Calculated properties

## Hf4ZrTiS2Se10 (P1)
r²SCAN+D3(BJ) results
a-axis length: 7.148 Å
length of lattice vector b: 7.414 Å
lattice parameter c: 9.611 Å
density ρ: 6.502 g/cm3
average nearest-neighbor distance: 2.587 Å
shortest Zr nearest-neighbour distance: 2.670 Å

## Pb4Cu4TeSSe4 (P-1)
r²SCAN results
a-axis length: 6.618 Å
length of lattice vector b: 7.399 Å
lattice parameter c: 8.159 Å
density ρ: 7.764 g/cm3
average nearest-neighbor distance: 2.580 Å
shortest Te nearest-neighbour distance: 2.686 Å

## EuAgTeF (P4/nmm), +1.5% uniaxial deformation along [110]
GGA-PBEsol results
a-axis length: 4.243 Å
lattice parameter c: 9.384 Å
density ρ: 7.991 g/cm3
average nearest-neighbor distance: 2.684 Å
shortest Te nearest-neighbour distance: 2.859 Å
d_max from Te to its first coordination shell: 2.859 Å

## SnGe4Si7 (Cm), (010)-plane biaxial strain: -3%
GGA-PBEsol results
a-axis length: 14.24 Å
length of lattice vector b: 4.016 Å
lattice parameter c: 9.164 Å
density ρ: 3.996 g/cm3
average nearest-neighbor distance: 2.358 Å
shortest Si nearest-neighbour distance: 2.297 Å

## wurtzite-stannite Ag2HgSnSe4, -1% uniaxial deformation along [001]
r²SCAN results
a-axis length: 8.499 Å
length of lattice vector b: 7.530 Å
lattice parameter c: 7.032 Å
density ρ: 6.279 g/cm3
average nearest-neighbor distance: 2.588 Å
shortest Hg nearest-neighbour distance: 2.652 Å
measured: Ag2HgSnSe4 (Pmn21): a = 8.461, b = 7.34, c = 6.99 Å (diffraction, on the paper's own axes); unstrained Ag2HgSnSe4 (orthorhombic, Pmn21): density = 6.523 g/cm³ (calculated from X-ray data)

## C2N2Te (Cmce)
HSE06+D3 results
a-axis length: 9.108 Å
length of lattice vector b: 7.231 Å
lattice parameter c: 13.89 Å
density ρ: 2.609 g/cm3
average nearest-neighbor distance: 1.341 Å
shortest Te nearest-neighbour distance: 2.084 Å

## BaSrHf2O6 (Fm-3m)
HSE results
a-axis length: 8.296 Å
density ρ: 7.888 g/cm3
average nearest-neighbor distance: 2.246 Å

## Cd2Hg2Se3Te (P3m1)
r²SCAN results
a-axis length: 4.433 Å
lattice parameter c: 14.50 Å
density ρ: 6.667 g/cm3
average nearest-neighbor distance: 2.689 Å

## MnFe3Si4 (R3)
GGA-PBEsol results
a-axis length: 6.248 Å
lattice parameter c: 7.663 Å
density ρ: 6.437 g/cm3
average nearest-neighbor distance: 2.259 Å

## Cs2Cu2Cd2Se3S (Cm), +1.5% uniaxial strain along [100]
HSE results
a-axis length: 14.88 Å
length of lattice vector b: 6.764 Å
lattice parameter c: 6.050 Å
density ρ: 4.836 g/cm3
average nearest-neighbor distance: 2.589 Å
shortest Cd nearest-neighbour distance: 2.591 Å

## ReWCr10 (P-1), (001)-plane biaxial strain: +3%
r²SCAN results
a-axis length: 4.929 Å
length of lattice vector b: 5.960 Å
lattice parameter c: 6.211 Å
density ρ: 9.836 g/cm3
average nearest-neighbor distance: 2.475 Å
shortest Re nearest-neighbour distance: 2.534 Å

## TiZr3S4Se4 (P3m1)
HSE06+D3 results
a-axis length: 7.314 Å
lattice parameter c: 6.111 Å
density ρ: 4.491 g/cm3
average nearest-neighbor distance: 2.527 Å
shortest S nearest-neighbour distance: 2.452 Å
d_max from S to its first coordination shell: 2.540 Å

## Ag3BiTe4 (C2/m)
r²SCAN results
a-axis length: 11.78 Å
length of lattice vector b: 8.536 Å
lattice parameter c: 4.439 Å
density ρ: 7.761 g/cm3
average nearest-neighbor distance: 2.861 Å
conventional-cell β: 90.08 degrees

## In6S7 (P21/m), (010)-plane biaxial strain: -2.25%
r²SCAN results
a-axis length: 8.962 Å
length of lattice vector b: 3.970 Å
lattice parameter c: 16.98 Å
density ρ: 5.132 g/cm3
average nearest-neighbor distance: 2.588 Å
shortest In nearest-neighbour distance: 2.509 Å
measured: In6S7 (P21/m): a = 9.088 Å (on the paper's own axes)

## Ga5Al2P4Sb3 (R3m), (10-10)-plane biaxial strain: +1.2%
r²SCAN results
a-axis length: 4.060 Å
lattice parameter c: 70.98 Å
density ρ: 4.342 g/cm3
average nearest-neighbor distance: 2.448 Å
shortest Sb nearest-neighbour distance: 2.581 Å
d_max from Sb to its first coordination shell: 2.684 Å

## BaCuZn2 (Cmcm)
r²SCAN results
a-axis length: 4.120 Å
length of lattice vector b: 11.76 Å
lattice parameter c: 7.506 Å
density ρ: 6.058 g/cm3
average nearest-neighbor distance: 2.677 Å
closest interatomic contact involving copper: 2.517 Å

## AgCu2GaS4 (Pmn21), -1% uniaxial deformation along [001]
r²SCAN results
a-axis length: 7.633 Å
length of lattice vector b: 6.430 Å
lattice parameter c: 6.255 Å
density ρ: 4.683 g/cm3
average nearest-neighbor distance: 2.288 Å
shortest Ga nearest-neighbour distance: 2.280 Å

## Zr2Ti3Ge4 (P21/c), (001)-plane biaxial strain: +2.4%
r²SCAN results
a-axis length: 7.116 Å
length of lattice vector b: 7.101 Å
lattice parameter c: 6.730 Å
density ρ: 6.432 g/cm3
average nearest-neighbor distance: 2.632 Å
shortest Ge nearest-neighbour distance: 2.585 Å

## orthorhombic KCNS
GGA-PBEsol results
a-axis length: 6.661 Å
length of lattice vector b: 6.570 Å
lattice parameter c: 7.495 Å
density ρ: 1.968 g/cm3
average nearest-neighbor distance: 1.734 Å
shortest N nearest-neighbour distance: 1.193 Å
measured: a = 6.66, b = 6.635, c = 7.58 Å (diffraction, on the paper's own axes), density = 1.88 g/cm³ (298 K)

## GeTe2 (I-42d)
GGA-PBEsol results
a-axis length: 5.814 Å
lattice parameter c: 11.22 Å
density ρ: 5.742 g/cm3
average nearest-neighbor distance: 2.618 Å

## 6R-TaSe2
r²SCAN+D3(BJ) results
a-axis length: 3.466 Å
lattice parameter c: 37.86 Å
density ρ: 8.569 g/cm3
average nearest-neighbor distance: 2.589 Å
shortest Se nearest-neighbour distance: 2.586 Å
d_max from Se to its first coordination shell: 2.595 Å
measured: a = 3.455 Å (6R); TaSe2 (α): density = 8.6 g/cm³

## Zn3SSeTe (Imm2), +1.5% uniaxial deformation along [010]
r²SCAN results
a-axis length: 4.062 Å
length of lattice vector b: 4.123 Å
lattice parameter c: 16.89 Å
density ρ: 5.102 g/cm3
average nearest-neighbor distance: 2.449 Å
shortest Se nearest-neighbour distance: 2.467 Å

## Sc2FeGa4Sn2 (I4/mmm), (001)-plane biaxial strain: -0.75%
r²SCAN results
a-axis length: 4.190 Å
lattice parameter c: 19.16 Å
density ρ: 6.539 g/cm3
average nearest-neighbor distance: 2.645 Å
shortest Ga nearest-neighbour distance: 2.442 Å
d_max from Ga to its first coordination shell: 3.036 Å

## Rb3Na6SbAs2O12 (I222)
HSE results
a-axis length: 5.839 Å
length of lattice vector b: 7.717 Å
lattice parameter c: 17.53 Å
density ρ: 3.608 g/cm3
average nearest-neighbor distance: 2.041 Å